Calculated properties

Compound  Symmetry  System  Theory  Remark  Result  experimental value
TaWNi12Ga2  I4/mmm  -  OFR2  -  density of states within about 0.4 eV of the Fermi level 0.562 states/eV per atom  -
SrO4Cl2  -  nanosheet  MS0  -  electron affinity 1.50 eV  -
zinc-blende ZnSe  F-43m  Rh substituting for Zn, 1 in 16  HISS  -  calculated widest gap near the Fermi level 2.351 eV; calculated gap between filled and empty levels 2.351 eV; net spin moment of the cell 3 μB; largest spin moment on one atom 2.009 μB  undoped ZnSe (F-43m): band gap 2.6 eV (0 K)
h-gallium telluride  -  Mn at the Ga position, 1/16 substitution  HSE06+D3(BJ)  -  calculated widest gap near the Fermi level 0.357 eV; net spin moment of the cell 4.001 μB; largest spin moment on one atom 4.281 μB  GaTe (P63/mmc): smallest direct gap 1.45 eV (film, optical transmission)
purple plague (AuAl2)  Fm-3m  Sn substituting for Au, 1 in 16  r²SCAN  -  lattice constant a 6.037 Å; mean distance from the doped site to its 8 nearest neighbours 2.800 Å; change in volume per atom 1.362 %  -
intermetallic Au5Cu2  C2/c, monoclinic  -  TM  -  density of states within about 0.4 eV of the Fermi level 0.314 states/eV per atom  -
CoNiAs (cobalt nickel arsenide)  Pnma, orthorhombic  -  r2SCAN+rVV10  -  volume 11.9 Å³/atom  -
KLiO (potassium lithium oxide)  Cmce, orthorhombic  (001) slab, 6.4 Å slab  PBEsol  -  ionization potential 3.73 eV  -
intermetallic RuIr3Co3  P63/m, hexagonal  neutral Co monovacancy, 28-atom simulation cell, with respect to the elemental phases  PBEsol  -  formation energy 1.86 eV  -
Rb2CuTaSe4 (rubidium copper tantalum selenide)  Fddd, orthorhombic  (010) slab, 13.8 Å slab  r2SCAN+SOC  doubtful: it includes the strain energy of another functional's geometry  surface energy 0.23 J/m2  -
Mo2S3Te  Pmc21, orthorhombic  nanosheet, thickness of 2 layers  r2SCAN+rVV10  doubtful  electron affinity 5.64 eV  -
FrLi2As (francium lithium arsenide)  Pmmn, orthorhombic  (010) slab, 14.1 Å slab  r2SCAN+D3(BJ)+SOC  -  ionization potential 2.69 eV  -
intermetallic Co3Ga4  R-3m, rhombohedral  (0001) slab, 19.2 Å slab  PET-OMat-S (machine-learned potential)  -  surface energy 1.26 J/m2  -
Ca2Pd2Si  Fdd2  neutral Pd-on-Ca antisite, 30-atom cell, from the pure elements  PBEsol  -  formation energy 1.23 eV  -
YSc2In3N6 (yttrium scandium indium nitride)  Cm, monoclinic  O at the N position (next to 3 In, 1 Sc and 2 Y), dopant: O, 16.7%  r²SCAN  -  lattice constant a 17.13 Å; lattice constant b 3.311 Å; lattice constant c 5.785 Å; mean distance from the doped site to its 6 nearest neighbours 2.423 Å; change in volume per atom 2.044 %  -
intermetallic CaAu2In2  P-1, triclinic  Tl at the In position (5-fold site), 1/12 substitution  BEEF-vdW  doubtful: it includes the strain energy of another functional's geometry  substitution energy 0.50 eV  -
KOsOBr4  C2/m, monoclinic  nanosheet, thickness of 2 layers  HSE06+D3(BJ)  doubtful  density of states within about 0.2 eV of the Fermi level 0.258 states/eV per atom; spin polarisation near the Fermi level -27.48 %; largest spin moment on one atom 0.167 μB  -
intermetallic Rh2Al5  P63/mmc, hexagonal  Pt at the Rh position (9-fold site), 1/8 substitution  AM05  -  density of states within about 0.4 eV of the Fermi level 0.226 states/eV per atom  -
Ba3Cu6Si2Ge  C2/m, monoclinic  -  HISS  -  calculated band gap 0.00 eV  -
intermetallic Sr3CaAl8  R3m, rhombohedral  -  HSE06  -  density of states within about 0.4 eV of the Fermi level 0.464 states/eV per atom  -
intermetallic Au8AgIn2  Immm, orthorhombic  neutral native Ag interstitial, calculated in a cell of 33 atoms  r2SCAN+SOC  -  density of states within about 0.4 eV of the Fermi level 0.306 states/eV per atom  -
La5FeAg2  -  (010) film, about 12 Å thick (on the ordered crystal's own axes), with Y for the outermost La  vdW-DF3-opt1  -  calculated band gap 0.00 eV  -
KLaSiS4  P21, monoclinic  Pb at the K position, 1/4 substitution  AM05  doubtful: it includes the strain energy of another functional's geometry  substitution energy 3.30 eV  -
TiPt9Pd2  P4/mmm  Ag substituting for Pd, 1 in 4  r2SCAN+rVV10  -  density of states within about 0.4 eV of the Fermi level 0.967 states/eV per atom  -
monoclinic Nb6C5  C2/m, monoclinic  Na at the Nb position (site 1 of 2), 1/18 substitution  r²SCAN  -  density of states within about 0.4 eV of the Fermi level 0.290 states/eV per atom  -
Ca4Mg4Si3Ge  I4mm  -  SevenNet-0 (machine-learned potential)  -  shear modulus (Hill average) 20.64 GPa; Young's modulus (Hill average) 54.93 GPa; highest zone-centre vibration of the computed cell 263.1 cm⁻¹; energy of mixing from CaMgGe and CaMgSi in the P4/nmm structure 0.006 meV/atom; Poisson's ratio (Hill average) 0.331; longitudinal speed of sound in a polycrystal 5.778 km/s  -
K2AuI2Br3  P1, triclinic  -  r²SCAN  -  energy of mixing from K2AuI5 and K2AuBr5 in the C2/m structure 0.081 meV/atom  -
intermetallic Pt8Ni  I4/mmm, tetragonal  (100) slab, 4.1 Å slab  r²SCAN  doubtful  work function 4.98 eV  -
Y4N2STe2  C2/m, monoclinic  (010) slab, 7.9 Å slab  r2SCAN+D3(BJ)  -  ionization potential 4.46 eV  -
intermetallic Co2NiCu3  P3m1, trigonal  (11-20) slab, 6.2 Å slab  PBEsol  -  surface energy 2.34 J/m2  -
Ba2Au3Zn4Ge (barium gold zinc germanide)  P-4m2, tetragonal  Ag at the Au position (5-fold site), dopant: Ag, 6.67%  HSEsol  -  density of states within about 0.4 eV of the Fermi level 0.392 states/eV per atom  -
CaAg4ZnGa2  R-3m  (10-10) surface, 6.4 Å film  r²SCAN  doubtful  density of states within about 0.2 eV of the Fermi level 0.368 states/eV per atom  -